Al1 As6 Ga2 In3 in P1, triclinic by MACE-MPA-0 (machine-learned potential) => bulk modulus K 58 GPa
O6 Pb2 Sc1 Ta1 in Pmm2, orthorhombic, Pb-site Sn, 1 in 8 by PW91 (remark: doubtful: it includes the strain energy of another functional's geometry) => energy of substitution 0.2 eV
N1 Na1 O2 (010) surface in Imm2, orthorhombic, 13.7 Å film by GGA-PBEsol (remark: doubtful: it includes the strain energy of another functional's geometry) => surface energy γ 0.3 J/m2
ordered PtSe0.25S1.75, S-site Br (site 1 of 3) in a sheet, 1 in 21 by LAK => calculated largest energy gap near the Fermi level 1.624 eV, calculated gap between the highest occupied and lowest unoccupied levels 0.000 eV
Ge1 Ni1 Si1 Ti1 (100) surface in Pmn21, orthorhombic, 3.9 Å film by RPBE (remark: doubtful) => DOS near E_F (about ±0.2 eV) 0.663 states/eV per atom
C15 YIr2, Ir-site Ni, 1 in 16 by PET-OMat-S (machine-learned potential) => energy of substitution 0.4 eV
CoCuSi4 in R-3m, Ge substituting for Si (10-fold site), under +4.5% of biaxial strain in the (0001) plane ({111} on the underlying cubic axes), 1 in 16 by GGA-PBE => energy of substitution 0.4 eV
β-TaNO (001) surface, 5.2 Å film by PBE0@PBE => calculated band-gap energy 3.8 eV [lab value: bulk TaNO (P21/c): band gap = 2.29 eV]
In1 N1 by r²SCAN => a 3.551 Å, unit-cell edge length c 5.728 Å [lab value: a = 3.548 Å (wurtzite, 298 K)]
Ni1 S1 Se1 (001) surface in P21/c, monoclinic, 5.7 Å film by GGA-PBE => workfunction 4.8 eV
As1 In6 P3 Sb2 in P31m, trigonal by PBE+D3 (remark: doubtful: it includes the strain energy of another functional's geometry) => formation energy referenced to the P3m1 phases of In2AsP and In2SbP -0.962 meV/atom
ordered Bi2Te0.5S2.5, two-dimensional (2D) nanosheet by r²SCAN => ionization potential 6.5 eV
2H-GaS, two-dimensional (2D) nanosheet, 1 layer by r2SCAN+D3(BJ) => ionization potential 6.6 eV [lab value: GaS (P63/mmc): ionisation energy = 6.5 eV (ultraviolet photoemission in ultrahigh vacuum)]
Pt1 Te1 in R-3m, rhombohedral by GGA-PBEsol => DOS near E_F (about ±0.2 eV) 0.460 states/eV per atom, avg. Fermi velocity v_F 8.191 10⁵ m/s
Bi1 Sb1 Te2 in P3m1, trigonal by GGA-PBE => calculated gap between the highest occupied and lowest unoccupied levels 0.106 eV
B1 N1 in P-6m2, hexagonal, neutral N vacancy defect (site 1 of 2), 36-atom cell by LDA => total spin moment per cell 0.905 Bohr magnetons, maximum local spin moment 0.175 Bohr magnetons
Ge2 Mn2 Th1 (100) surface in I4/mmm, tetragonal, 4.0 Å film by GGA-PBEsol => workfunction 4.2 eV
Ba2 Cu1 Hg1 S4 in P4/mmm, tetragonal, neutral Hg vacancy defect, 32-atom cell by r²SCAN (remark: doubtful) => DOS near E_F (about ±0.4 eV) 0.309 states/eV per atom
Co1 Cu3 in Pm-3m, cubic by AM05 (remark: doubtful: it includes the strain energy of another functional's geometry) => formation energy from the elements 0.2 eV/atom
InGaAlN3 in P3m1 by PET-OMat-S (machine-learned potential) => bulk modulus K 152 GPa
Ag2 S1 in Cmcm, orthorhombic, S-site N, under -2.4% of biaxial strain in the (001) plane, 1 in 8 by PBE+D3(BJ) (remark: doubtful: it includes the strain energy of another functional's geometry) => energy of substitution 2.7 eV
C2 Mg1 (001) surface in I4/mmm, tetragonal, 16.9 Å film by GGA-PBEsol (remark: doubtful: the cells may differ in a second way, such as a distortion that only some of them made, so their differences needn't come from the stated change) => ionization potential 6.6 eV
Ge1 Si4 Sn1 (11-20) surface in P3m1, trigonal, 6.1 Å film, hydrogen-capped by LDA => calculated band-gap energy 1.4 eV
Mg3 O5 Si1 in P4/nmm, tetragonal by SevenNet-l3i5 (machine-learned potential) => volume 11 Å³/atom
TaAg in P4/nmm, (001) surface, 6.0 Å film by WC => workfunction 4.8 eV
C1 Si3 in C2/m, monoclinic by GGA-PBE => DOS near E_F (about ±0.4 eV) 0.136 states/eV per atom
Al1 Ga1 In1 P3 (010) surface in Imm2, orthorhombic, 7.9 Å film by BLYP+D3 (remark: doubtful: it includes the strain energy of another functional's geometry) => surface energy γ 1.0 J/m2
Ni1 Si2 (111) surface in Fm-3m, cubic, 6.2 Å film by vdW-DF-cx => workfunction 4.6 eV [lab value: Ni1 Si2 (Fm-3m): work function = 5.03 eV]
Be1 Cl2 in P-3m1, trigonal, two-dimensional (2D) nanosheet, 4 layers by rSCAN => CBM depth below vacuum 1.6 eV
ordered BaZr0.5Hf0.25Ti0.25O3 in I4mm, tetragonal by HSE (remark: doubtful: it includes the strain energy of another functional's geometry) => formation energy referenced to the P4mm phases of Ba2ZrTiO6 and Ba2ZrHfO6 9.547 meV/atom
SrCu5 in P6/mmm, under +3% of biaxial strain in the (0001) plane by r²SCAN => DOS near E_F (about ±0.4 eV) 0.386 states/eV per atom
YScAlN3 in P3m1, (11-20) surface, 4.7 Å film by GGA-PBE => CBM depth below vacuum 2.7 eV